How well do first-principles methods describe Ca7Au3 (Pbca)?

### Volume
| source | value | notes |
|---|---|---|
| DFT-r2SCAN | 31.23 Å³/atom | calculated |
| measured | 31.17 Å³/atom | diffraction |